- Ba2Cu3AgO4 (barium copper silver oxide) (space group C2/m), at 4.5 GPa: PET-OMat-S (machine-learned potential) (remark: without LO-TO splitting) ω_max(Γ) 627 1/cm
- GePb2Sn (space group P3m1), -0.8% biaxial strain in the (0001) plane: r2SCAN (remark: without LO-TO splitting) ω_max(Γ) 179 1/cm
- NbWSSe3 (space group P3m1), +0.8% biaxial strain in the (0001) plane: GFN1-xTB (tight binding) (remark: doubtful: it relaxed to a cell whose proportions differ from the given one's by over 8%; without LO-TO splitting) ω_max(Γ) 322 1/cm
- ZnS (space group P3m1): r2SCAN (remark: without LO-TO splitting) ω_max(Γ) 342 1/cm; vs lab value: ZnS (F-43m): highest zone-centre phonon 277 cm⁻¹ (Raman scattering at room temperature)
- Nb-Zr compound NbZr2 (space group P6/mmm): SOGGA (remark: without LO-TO splitting) ω_max(Γ) 178 1/cm
- InGa5BAs7 (space group R3m), +3% uniaxial strain along [0001], other dimensions held: PBEsol (remark: without LO-TO splitting) ω_max(Γ) 590 1/cm
- BBrCd2ClKO3 (space group R3), on the lattice of RbCd2BO3BrCl: HSE06 (remark: without LO-TO splitting) ω_max(Γ) 1252 1/cm
- MgZrIrAl (space group F-43m): PBEsol (remark: without LO-TO splitting) ω_max(Γ) 337 1/cm
- CGeSn2 (space group P63mc), -3.6% biaxial strain in the (10-10) plane, other dimensions held: PET-OMat-S (machine-learned potential) (remark: without LO-TO splitting) ω_max(Γ) 537 1/cm
- MgHg3Te4 (space group I-42m): r2SCAN (remark: without LO-TO splitting) ω_max(Γ) 245 1/cm
- Cd3Mg2S4Se (space group Imm2): r2SCAN (remark: without LO-TO splitting) ω_max(Γ) 372 1/cm
- TiO (space group P-62m): HISS (remark: without LO-TO splitting) ω_max(Γ) 618 1/cm
- Al2As3Ga2Sb (space group C2): GFN1-xTB (tight binding) (remark: without LO-TO splitting) ω_max(Γ) 339 1/cm
- Ca6SnO8 (calcium tin oxide) (space group Fm-3m), at 3 GPa: PBEsol (remark: without LO-TO splitting) ω_max(Γ) 529 1/cm
- WTe2 (tungsten telluride) (space group R3m): LDA (remark: without LO-TO splitting) ω_max(Γ) 239 1/cm
- Zr-Sc-Au compound Zr3ScAu4 (space group I4mm): PBEsol (remark: without LO-TO splitting) ω_max(Γ) 237 1/cm